{"compound": "K₄Ca₂Co₉Ni₄Sb", "space_group": "I4/mcm, no. 140", "method": "r2SCAN", "remark": "the magnetic order is undecided", "highest magnetic moment on any atom [μB]": 1.99, "Js [T]": 0.52, "magnitude of the spin polarisation of the Fermi-level density of states [%]": 68, "FM stabilisation energy against the most favourable competing order [meV per magnetic atom]": 0.0}
{"compound": "Ta4Ir2B11", "space_group": "P-3m1", "system": "no spin", "method": "PBE", "calculated band-gap energy [eV]": 0.0}
{"compound": "Bi₂Se₃", "space_group": "Fddd, no. 70", "method": "r2SCAN+rVV10", "crystallographic density Dx [g/cm3]": 7.08, "E_hull (compound itself excluded from the hull) [meV/atom]": 26, "cohesive energy Ec [eV per atom]": 3.05, "expt.": "Bi2Se3 (R-3m): cohesive energy = 2.62 eV per atom (heats of formation); Bi2Se3 (tetradymite, R-3m): density = 7.51 g/cm³"}
{"compound": "MgFeIrS₄", "space_group": "Imma, no. 74", "method": "r2SCAN", "calculated band-gap energy [eV]": 0.5}
{"compound": "KAuSb", "space_group": "Pmmn", "method": "r2SCAN", "formation energy per atom [eV per atom]": -0.5}
{"compound": "BaZr(BO₃)₂", "space_group": "R3̄, no. 148", "method": "HSE06", "calculated band-gap energy [eV]": 6.1}
{"compound": "Dy₂Tl", "space_group": "P6₃/mmc, no. 194", "method": "PBE", "crystallographic density Dx [g/cm3]": 10.31, "E_hull (compound itself excluded from the hull) [meV/atom]": 19, "density of states at the Fermi level [per eV per atom]": 1.20}
{"compound": "BeBrF", "space_group": "Cmc2₁, no. 36", "method": "HSE06", "net spin moment [Bohr magnetons per atom]": 0.0}
{"compound": "K₂ZrP₂", "space_group": "Ibam, no. 72", "method": "PBE", "volume per atom [Å^3/atom]": 33}
{"compound": "YFeSi₂", "space_group": "Cmcm, no. 63", "system": "spin-restricted", "method": "r2SCAN", "volume per atom [Å^3/atom]": 16}
{"compound": "Li5AlSi", "space_group": "R3m", "method": "PBE", "formation energy per atom [eV per atom]": -0.2}
{"compound": "NaAuTe₂O₈", "space_group": "C2/m, no. 12", "method": "r2SCAN", "calculated minimum direct band gap [eV]": 1.93}
{"compound": "CuAl2-type FeGe₂", "method": "PBE", "volume per atom [Å^3/atom]": 14}
{"compound": "LiMnN", "space_group": "F4̄3m, no. 216", "method": "r2SCAN", "crystallographic density Dx [g/cm3]": 4.22, "E_hull (compound itself excluded from the hull) [meV/atom]": 113, "cohesive energy Ec [eV per atom]": 3.68}
{"compound": "TaO₂Cl", "space_group": "Cmcm, no. 63", "method": "r2SCAN+rVV10", "volume per atom [Å^3/atom]": 18}
{"compound": "YPd₂Ga₂", "space_group": "I4/mmm, no. 139", "method": "r2SCAN", "shear modulus μ [GPa]": 20, "modulus of elasticity [GPa]": 56}
{"compound": "SrCaCl2F2", "space_group": "P4mm", "method": "HSE06", "calculated minimum direct band gap [eV]": 7.21}
{"compound": "WCoSi", "space_group": "Imma", "method": "r2SCAN", "bulk elastic modulus [GPa]": 307}
{"compound": "Sr₂CdAs₂", "space_group": "Cmc2₁, no. 36", "method": "HSE06", "formation energy per atom [eV per atom]": -1.1}
{"compound": "BaGdAu₂Ge₂", "space_group": "P3̄m1, no. 164", "method": "r2SCAN", "volume per atom [Å^3/atom]": 25}
{"compound": "VBN₂", "space_group": "C2/m, no. 12", "method": "r2SCAN", "net spin moment [Bohr magnetons per atom]": 0.0}
{"compound": "PON", "space_group": "R32", "method": "PBE", "formation energy per atom [eV per atom]": -1.1, "expt.": "PON (alloy, I-42d): formation enthalpy = -371.7 kJ/mol, or -1.284 eV/atom (298 K, high-temperature solution calorimetry in sodium molybdate melt)"}
{"compound": "VBr₃", "space_group": "R3̄c, no. 167", "method": "r2SCAN+U+rVV10", "crystallographic density Dx [g/cm3]": 4.79, "expt.": "VBr3 (R-3): density = 4.2 g/cm³ (293 K, pyknometry)"}
{"compound": "Cs₂CdPdBr₆", "space_group": "Fm3̄m, no. 225", "method": "r2SCAN+rVV10", "highest magnetic moment on any atom [μB]": 0.92, "Js [T]": 0.00, "magnitude of the spin polarisation of the Fermi-level density of states [%]": 0.0, "FM stabilisation energy against the most favourable competing order [meV per magnetic atom]": -97.8}
{"compound": "ZnGeO₃", "space_group": "Aem2, no. 39", "method": "r2SCAN", "crystallographic density Dx [g/cm3]": 4.14, "E_hull (compound itself excluded from the hull) [meV/atom]": 77, "cohesive energy Ec [eV per atom]": 4.47}
{"compound": "Tl₂SeO₃", "space_group": "Cm, no. 8", "method": "r2SCAN+rVV10", "volume per atom [Å^3/atom]": 20}
{"compound": "Co₂Sc₃F₁₅", "space_group": "P2/m, no. 10", "method": "r2SCAN+U", "highest magnetic moment on any atom [μB]": 3.15, "Js [T]": 0.00, "FM stabilisation energy against the most favourable competing order [meV per magnetic atom]": -68}
{"compound": "Mn2TiO5", "space_group": "Cmc21", "method": "r2SCAN+U", "crystallographic density Dx [g/cm3]": 4.29, "E_hull (compound itself excluded from the hull) [meV/atom]": 58}
{"compound": "Cs₂HgFe(CN)₆", "space_group": "Fm3̄m, no. 225", "system": "spin-restricted", "method": "r2SCAN+rVV10", "formation energy per atom [eV per atom]": 0.0}
{"compound": "Li₄Mn₃H₂S₆", "space_group": "C2, no. 5", "method": "r2SCAN", "calculated minimum direct band gap [eV]": 2.37}
{"compound": "CaBr₂F₈", "space_group": "P4/mcc, no. 124", "method": "BEEF-vdW", "crystallographic density Dx [g/cm3]": 2.85}
{"compound": "K₂CrCl₄", "space_group": "P2₁/c, no. 14", "method": "r2SCAN+rVV10", "formation energy per atom [eV per atom]": -1.9, "expt.": "K2CrCl4 (phase not stated): formation enthalpy = -303.6 kcal/mol"}